[PBE] WMoO₄, atomically thin sheet: theoretical min. direct gap = 1.712 eV
[HSE06@PBE] BeZnSe₂ in P3m1: theoretical min. direct gap = 3.351 eV
[LDA] Sn₂Ge₃Si₃ in P3m1 (remark: doubtful): G_Hill = 41.04 GPa, Young's modulus (Voigt–Reuss–Hill average) = 103.1 GPa, C11 = 123.4 GPa, C12 = 54.78 GPa, C13 = 28.53 GPa, C33 = 163.2 GPa
[PBE] TiMo in Cmmm: mean atomic volume = 16.0 A^3/atom
[PBE] TaMoSe₄, atomically thin sheet, uniaxially strained in-plane by +3%, normal to a shortest lattice vector, remaining dimensions unchanged: mean distance to the closest neighbouring atom = 2.579 angstrom, thickness t measured between outermost atomic centres = 3.320 angstrom, minimum first-shell distance around Se = 2.566 angstrom, largest Se–ligand distance in the first coordination shell = 2.625 angstrom
[PBEsol] V₃Mn₃Sn₂ in Pm, under 5 GPa pressure: theoretical band-gap energy = 0.00 eV
[PBE] Ga₈PAs₇ in Pm: conduction-band effective mass = 0.02 m0
[PET-OMat-S (machine-learned potential)] TiSi in Cmmm: mean atomic volume = 14.6 A^3/atom
[PBE] RbMnTe₂ in I-4m2, biaxially strained by +1% in the (100) plane: theoretical band-gap energy = 0.00 eV
[r²SCAN] MnTe in P6₃/mmc, under 1 GPa pressure: largest local spin magnetic moment μ_spin = 4.119 μ_B [measured: MnTe (P63/mmc): ordered moment = 4.62 μB (for Mn, at 2 K, by neutron diffraction, on a single crystal)]
[PBEsol] RuZrN₂ in P-6m2: D_calc = 8.520 g/cm^3, mean distance to the closest neighbouring atom = 2.197 angstrom, lattice parameter a = 3.104 angstrom, unit-cell edge length c = 5.145 angstrom, mean distance d_avg of the 6 nearest atoms from the Ru site = 2.188 angstrom
[PBE] Mg₂Zn₃Se₂Te₃ in R3m: K_0 = 43 GPa